Calculated properties

HSE06+D3 gives Ga6Al2Se5S3 (P3m1, no. 156) (+1.5% biaxial strain in the (0001) plane) a mean atomic volume of 24.5 Å3/atom.
SCAN+rVV10 gives CaAg6Sn2 (P4/mmm, no. 123) a D(E) averaged from about 0.2 eV below to about 0.2 eV above E_F of 0.277 states/eV per atom.
LDA (VWN) predicts that TiNi2Al (Fm-3m) has a D(E) averaged from about 0.2 eV below to about 0.2 eV above E_F of 0.854 states/eV per atom and an average Fermi velocity of 3.080 10⁵ m/s.
DFT-LDA predicts that Hf3Al (Pm-3n) has a mean atomic volume of 19.3 Å3/atom.
DFT (PBEsol) predicts that VCoGe (F-43m, no. 216) has a K_0 of 196 GPa.
DFT (PBEsol) predicts that BaSrZr2O6 (Fm-3m) has a mean atomic volume of 14.4 Å3/atom.
r²SCAN+D3(BJ) gives InSiTe3 (P-31m, no. 162) (+1.5% shear strain between [11-20] and [1-100]) a median photon energy of the optical transitions of 3.610 eV, a strain energy per atom of 0.614 meV/atom and a shear stress of 0.420 GPa.
r2SCAN meta-GGA gives LaCoPb (P4/nmm) (remark: doubtful; without LO-TO splitting) a highest phonon wavenumber at q = 0 (without LO–TO splitting) of 163 1/cm.
HSE06 hybrid DFT predicts that TiNiPt2AlGa (Pmm2, no. 25) (Pmm2 order with 50% unlike pairs) (remark: doubtful: it includes the strain energy of another functional's geometry) has a total energy minus that of the Pmm2 configuration in which 0% of pairs are unlike of -7.971 meV/atom.
r2SCAN meta-GGA predicts that Co2Ru4Ni6Cu3 (C2/m) (-2.25% uniaxial strain along [010], other dimensions held) has a theoretical band-gap energy of 0.00 eV.
r2SCAN meta-GGA gives Al2Co7Ni (P3m1, no. 156) (at 20 GPa) a net magnetic moment μ of 1.12 μ_B/atom.
SCAN+rVV10 predicts that Cs2TiF2Br4 (C2/m) (remark: doubtful: it includes the strain energy of another functional's geometry) has a formation energy per atom of -2.46 eV per atom.
M08-SO predicts that Ga2Al4AsSb5 (P3m1, no. 156) has a theoretical band-gap energy of 2.72 eV.
HISS predicts that Co (P4132) (-3.6% biaxial strain in the (001) plane) has a theoretical band-gap energy of 0.00 eV. Measurements on unstrained Co (P63/mmc) find a band gap of 0 eV (a metal, no gap).
r2SCAN meta-GGA predicts that HfPd8 (I4/mmm, no. 139) has a cell parameter a of 8.361 Å, a unit-cell edge length c of 3.946 Å, a D_calc of 12.40 g/cm³ and a ⟨d_NN⟩ of 2.776 Å.
DFT-LDA gives Al (R-3m) a D(E) averaged from about 0.2 eV below to about 0.2 eV above E_F of 0.405 states/eV per atom and an average Fermi velocity of 12.63 10⁵ m/s.
DFT (PBEsol) predicts that BeZnSe2 (Pmc2_1, no. 26) has a directionally averaged hole effective mass (harmonic mean) of 0.399 mₑ.
N12 predicts that ZnInPS (R3m, no. 160) has an effective mass of electrons of 0.15 mₑ.
r2SCAN meta-GGA gives CaZrN2 (R-3m, no. 166) a D_calc of 4.961 g/cm³, a ⟨d_NN⟩ of 2.318 Å, a cell parameter a of 3.314 Å, a unit-cell edge length c of 16.82 Å and an average nearest-neighbor distance at the 6-coordinate Ca site of 2.495 Å.
PBEsol+SOC gives GdPd2Si2 (I4/mmm, no. 139) (-4.5% uniaxial strain along [001], other dimensions held) a theoretical band-gap energy of 0.00 eV.
rVV10 gives C16H6F4N2O2 (P2_1/c, no. 14) (at 6 GPa) (remark: without LO-TO splitting) a highest phonon wavenumber at q = 0 (without LO–TO splitting) of 3305 1/cm.
r²SCAN+D3(BJ) predicts that C10H11NTe (P-1, no. 2) has a mean atomic volume of 10.4 Å3/atom. In experiments on it, the volume is 11.24 Å³/atom (294 K, diffraction).
optPBE-vdW predicts that AgSc3As2Te2 (P-4m2, no. 115) has a formation energy per atom of -0.80 eV per atom.
vdW-DF2 predicts that LaIrAl6 (P4/mmm) has a formation energy per atom of -0.63 eV per atom.